{"formula": "TaRu5", "sg": "P-62m", "xc": "optB88-vdW", "density of states within about 0.2 eV of the Fermi energy [states/eV per atom]": 1.086}
{"formula": "AuTa4", "sg": "No. 87", "xc": "LDA", "density of states within about 0.2 eV of the Fermi energy [states/eV per atom]": 0.815}
{"formula": "hexagonal iron telluride", "xc": "r²SCAN-L", "density of states within about 0.2 eV of the Fermi energy [states/eV per atom]": 1.035, "average v_F [10⁵ m/s]": 2.869, "electron spin polarization in an energy window around E_F [%]": -42.58, "maximum spin magnetic moment on a single atom [μB]": 2.360, "lab value": "FeTe (P4/nmm): ordered moment = 2 μB (for Fe)"}
{"formula": "LiAuPtTi", "sg": "No. 119", "xc": "WC", "density of states within about 0.2 eV of the Fermi energy [states/eV per atom]": 0.698, "average v_F [10⁵ m/s]": 4.825}
{"formula": "ordered Ta0.5Nb0.5Al3", "sg": "No. 123", "xc": "BEEF-vdW", "density of states within about 0.2 eV of the Fermi energy [states/eV per atom]": 0.783}
{"formula": "Zn2Co3Ta", "sg": "No. 123", "xc": "r²SCAN", "density of states within about 0.2 eV of the Fermi energy [states/eV per atom]": 0.741, "electron spin polarization in an energy window around E_F [%]": -18.95, "maximum spin magnetic moment on a single atom [μB]": 1.678}
{"formula": "Ga3MgCa2", "sg": "No. 166", "xc": "HSE", "density of states within about 0.2 eV of the Fermi energy [states/eV per atom]": 0.400, "G_H [GPa]": 30.31, "Hill-averaged Young's modulus [GPa]": 73.99, "c11 [GPa]": 77.18, "c12 [GPa]": 31.45, "c13 [GPa]": 15.60}
{"formula": "Sn2Al3CoY3", "sg": "No. 189", "xc": "GGA-PBEsol", "density of states within about 0.2 eV of the Fermi energy [states/eV per atom]": 0.330, "G_H [GPa]": 60.87, "Hill-averaged Young's modulus [GPa]": 147.7, "c11 [GPa]": 144.2, "c12 [GPa]": 48.34, "c13 [GPa]": 56.43}
{"formula": "InCuCa2", "sg": "No. 123", "xc": "HSE", "density of states within about 0.2 eV of the Fermi energy [states/eV per atom]": 0.573}
{"formula": "CuCaAs", "sg": "No. 194", "xc": "GGA-PBEsol", "remark": "doubtful: the average over energy may be far from the value at the Fermi level itself, and can even change the other way", "density of states within about 0.2 eV of the Fermi energy [states/eV per atom]": 0.165}
{"formula": "Li5Cu", "sg": "P4/mmm", "xc": "optB88-vdW", "remark": "doubtful: it relaxed to a cell whose proportions differ from the given one's by over 8%", "density of states within about 0.2 eV of the Fermi energy [states/eV per atom]": 0.421}
{"formula": "CuCdZr", "sg": "No. 187", "xc": "r²SCAN", "density of states within about 0.2 eV of the Fermi energy [states/eV per atom]": 0.555, "average v_F [10⁵ m/s]": 4.490, "isotropically averaged Drude plasma energy [eV]": 4.529, "bare in-plane plasma frequency ω_p,ab [eV]": 2.703, "ω_p ∥ c [eV]": 6.851, "orientationally averaged ρλ figure of merit [10⁻¹⁶ Ω m²]": 12.72}
{"formula": "ScSbS", "sg": "P4/nmm", "xc": "vdW-DF-cx", "density of states within about 0.2 eV of the Fermi energy [states/eV per atom]": 0.378}
{"formula": "KSe8", "sg": "I4/mmm", "xc": "r²SCAN+D4", "density of states within about 0.2 eV of the Fermi energy [states/eV per atom]": 0.477}
{"formula": "AgAuZr2", "sg": "No. 123", "case": "on the lattice of Zr2AuZn", "xc": "r²SCAN", "density of states within about 0.2 eV of the Fermi energy [states/eV per atom]": 1.086, "average v_F [10⁵ m/s]": 4.396, "isotropically averaged Drude plasma energy [eV]": 6.562, "bare in-plane plasma frequency ω_p,ab [eV]": 6.892, "ω_p ∥ c [eV]": 5.848, "orientationally averaged ρλ figure of merit [10⁻¹⁶ Ω m²]": 6.388}
{"formula": "Pt3YB", "sg": "No. 99", "xc": "HSE", "density of states within about 0.2 eV of the Fermi energy [states/eV per atom]": 0.130}
{"formula": "AuGeBi", "sg": "No. 156", "xc": "GGA-PBEsol", "density of states within about 0.2 eV of the Fermi energy [states/eV per atom]": 0.460, "average v_F [10⁵ m/s]": 10.62}
{"formula": "CuSiP2", "sg": "No. 115", "xc": "revTPSS", "density of states within about 0.2 eV of the Fermi energy [states/eV per atom]": 0.329, "average v_F [10⁵ m/s]": 4.962}
{"formula": "B20 AlPt", "case": "+1.6% biaxial strain in the (111) plane", "xc": "HSE", "density of states within about 0.2 eV of the Fermi energy [states/eV per atom]": 0.159, "energy relative to the unstrained structure [meV atom⁻¹]": 7.265, "direction-averaged in-plane stress σ_ip (positive for tension) [GPa]": 4.984}
{"formula": "Nb4Ni", "sg": "C2/m", "case": "on the lattice of Nb4Pd", "xc": "r²SCAN", "density of states within about 0.2 eV of the Fermi energy [states/eV per atom]": 0.990}
{"formula": "Pt3Y2Ca", "sg": "No. 123", "case": "on the lattice of CaSc2Pt3", "xc": "SCAN", "density of states within about 0.2 eV of the Fermi energy [states/eV per atom]": 0.408}
{"formula": "ordered Zr0.5Ti0.5NiGe2", "sg": "No. 99", "case": "at 5 GPa", "xc": "HISS", "density of states within about 0.2 eV of the Fermi energy [states/eV per atom]": 0.342}
{"formula": "NbTiSe4", "sg": "No. 10", "xc": "r²SCAN", "density of states within about 0.2 eV of the Fermi energy [states/eV per atom]": 0.459}
{"formula": "vanadium tetraphosphide", "sg": "No. 15", "case": "-2.4% biaxial strain in the (100) plane, other dimensions held", "xc": "r²SCAN", "density of states within about 0.2 eV of the Fermi energy [states/eV per atom]": 0.417, "energy relative to the unstrained structure [meV atom⁻¹]": 16.36, "direction-averaged in-plane stress σ_ip (positive for tension) [GPa]": -7.362}
{"formula": "Hf3MoN4", "sg": "Pmm2", "xc": "r²SCAN+rVV10", "density of states within about 0.2 eV of the Fermi energy [states/eV per atom]": 0.362}
{"formula": "LuY2Cu", "sg": "P4/mmm", "xc": "TM", "density of states within about 0.2 eV of the Fermi energy [states/eV per atom]": 1.455, "average v_F [10⁵ m/s]": 2.468}
{"formula": "SnNiAuPd", "sg": "No. 156", "case": "on the lattice of InAuNiSn", "xc": "r²SCAN", "density of states within about 0.2 eV of the Fermi energy [states/eV per atom]": 0.464, "average v_F [10⁵ m/s]": 5.027, "isotropically averaged Drude plasma energy [eV]": 4.702, "bare in-plane plasma frequency ω_p,ab [eV]": 4.847, "ω_p ∥ c [eV]": 4.398, "orientationally averaged ρλ figure of merit [10⁻¹⁶ Ω m²]": 14.04}
{"formula": "PtCo", "sg": "No. 166", "case": "on the lattice of RhPt", "xc": "optB86b-vdW", "density of states within about 0.2 eV of the Fermi energy [states/eV per atom]": 1.100, "average v_F [10⁵ m/s]": 3.544, "electron spin polarization in an energy window around E_F [%]": -59.77, "maximum spin magnetic moment on a single atom [μB]": 1.875, "lab value": "PtCo (P4/mmm): ordered moment = 1.7 μB (for Co, on a powder)"}
{"formula": "AgPd2V", "sg": "No. 123", "xc": "MS1", "density of states within about 0.2 eV of the Fermi energy [states/eV per atom]": 0.865, "average v_F [10⁵ m/s]": 3.586}
{"formula": "Ag4CaP2", "sg": "No. 65", "case": "at 2.5 GPa", "xc": "TPSS", "density of states within about 0.2 eV of the Fermi energy [states/eV per atom]": 0.251}
{"formula": "Cu3AsSe3S", "sg": "No. 160", "case": "at 1 GPa", "xc": "HSE", "density of states within about 0.2 eV of the Fermi energy [states/eV per atom]": 0.131}
{"formula": "Al4Si", "sg": "No. 87", "xc": "LDA", "density of states within about 0.2 eV of the Fermi energy [states/eV per atom]": 0.384}